DFT results

Compound	Space group	System	Theory	Remark	Result	measured
WCoPt₂	I4/mmm	spins ferromagnetic	DFT-PBEsol	-	net moment 0.13 μB per atom	-
copper metavanadate	P1̄	-2% uniaxial strain along [001]	PBEsol+DMFT	-	largest lasting moment of a d shell in the paramagnet 0.801 μB; largest instantaneous moment of a d shell 0.932 μB	-
In₃Y₄Fe₂	P2/m	-	DFT (LDA)	doubtful: it includes the strain energy of another functional's geometry	energy of formation -0.35 eV per atom	-
Zr₃SiO	Cmcm	-	MACE-MPA-0 (machine-learned potential)	-	energy of formation -1.54 eV per atom	-
Hf₂SnGeO₈	Cmmm	on the lattice of Hf2TiGeO8	DFT-PBEsol	-	mean electron mass 0.37 electron masses	-
Mn₃FeHg₂Al₂	Fmmm	-	DFT-PBEsol	-	density of states within about 0.2 eV of the Fermi level 0.590 states/eV per atom; spin polarisation near the Fermi level -29.14 %; shear modulus (Hill average) 64.44 GPa; Young's modulus (Hill average) 165.1 GPa; largest spin moment on one atom 2.927 μB; Poisson's ratio (Hill average) 0.281	-
wurtzite indium nitride	P6₃mc	+1.5% biaxial strain in the (0001) plane	DFT (LDA)	-	volume 15.5 Å³ per atom	unstrained InN (P63mc): volume 15.39 Å³/atom (diffraction)
TaMoIr₆	P6̄m2	-	MACE-MPA-0 (machine-learned potential)	without LO-TO splitting	top optical phonon 186 cm⁻¹	-
NaInHfF₆	P312	+3% biaxial strain in the (10-10) plane	hybrid DFT (HSE06)	-	lattice constant c 5.912 Å; density 4.013 g/cm³; mean distance to the nearest neighbour 2.123 Å; shortest distance from In to its first shell of neighbours 2.809 Å; longest distance from In to its first shell of neighbours 2.949 Å; strain normal to the (10-10) plane -2.616 %	-
CoRu₅Sn₆	C2/m	-	r²SCAN+rVV10	-	energy of formation -0.05 eV per atom	-
BaFeMnP₂	I4̄m2	-	hybrid DFT (HSE06)	doubtful: this method may have relaxed the cell to another structure than the given one	volume 21.2 Å³ per atom	-
Ti2Pt3	Cmcm	-	hybrid DFT (HSE06)	-	density of states within about 0.2 eV of the Fermi level 0.421 states/eV per atom	-
Ba₂In₇Sn	P4̄m2	at 0.5 GPa	PET-OMat-S (machine-learned potential)	-	volume 31.2 Å³ per atom	-
Bi3S4	C2/m	-	hybrid DFT (HSE06)	-	density of states within about 0.2 eV of the Fermi level 0.202 states/eV per atom	-
In2AsP	Imma	-	DFT (r2SCAN)	-	volume 21.9 Å³ per atom	-
SnBiSe₃	R3̄	-	HSE06+D3	-	theoretical smallest direct gap 0.637 eV	-
TiCu6Al6	Immm	-	PET-OMat-S (machine-learned potential)	without LO-TO splitting	top optical phonon 360 cm⁻¹	-
MnPtNiGa	F4̄3m	-	DFT-PBEsol	-	energy of formation -0.37 eV per atom	-
FePdSb	P4/nmm	spins up-down-up-down	hybrid DFT (HSE06)	-	theoretical band gap 0.00 eV	-
A15 V₃Sn	-	-	DFT-PBEsol	-	energy of formation -0.11 eV per atom	formation enthalpy -66.9 kJ/mol, or -0.173 eV/atom (cubic, 298 K)
PbTaNO2	P4/mmm	on the lattice of BaTaNO2	LDA (VWN)	doubtful	mean electron mass 0.47 electron masses	-
FeRh2Ga3	P4/mmm	-	DFT-PBEsol	without LO-TO splitting	top optical phonon 271 cm⁻¹	-
Cu4InGaAl2S8	Amm2	-	hybrid DFT (HSE06)	-	lattice constant a 7.544 Å; lattice constant b 7.539 Å; lattice constant c 10.87 Å; density 4.024 g/cm³; mean distance to the nearest neighbour 2.295 Å	-
InNbO4	P2/c	+1% uniaxial strain along [010]	DFT (r2SCAN)	-	median energy of the optical transitions 7.466 eV; energy relative to the unstrained cell 0.581 meV/atom; uniaxial stress, positive in tension 1.596 GPa	-
Sr2Ga2Bi	Cmmm	+2% biaxial strain in the (001) plane	hybrid DFT (HSE06)	-	theoretical band gap 0.00 eV	-
HfPt6Ge6	P6/mmm	-	DFT (r2SCAN)	-	density 13.62 g/cm³; mean distance to the nearest neighbour 2.570 Å; lattice constant a 5.625 Å; lattice constant c 7.939 Å; mean distance from the Pt site to its 10 nearest neighbours 2.731 Å	-
perovskite lutetium nickelate	Pnma	+4.5% shear strain between [010] and [100]	DFT-PBEsol	-	net moment 0.17 μB per atom	-
V₅Ge₃	P6₃/mcm	+3% biaxial strain in the (0001) plane	CHGNet 0.3.0 (machine-learned potential)	-	volume 14.4 Å³ per atom	unstrained V5Ge3 (P63/mcm): volume 14.23 Å³/atom (diffraction)
36H-SiC	P3m1	+4.5% uniaxial strain along [0001]	hybrid DFT (HSE06)	-	mean transverse strain -0.321 %	-
chalcopyrite silver gallium sulfide	I4̄2d	+3.6% biaxial strain in the (100) plane	hybrid DFT (HSE06)	-	mean electron mass 0.19 electron masses	-
ZrV₂SiC₄	P3m1	-	MS2	doubtful: it includes the strain energy of another functional's geometry	energy of formation 0.07 eV per atom	-
CsGaBr₆	P1	-	HSEsol	-	theoretical band gap 3.36 eV	-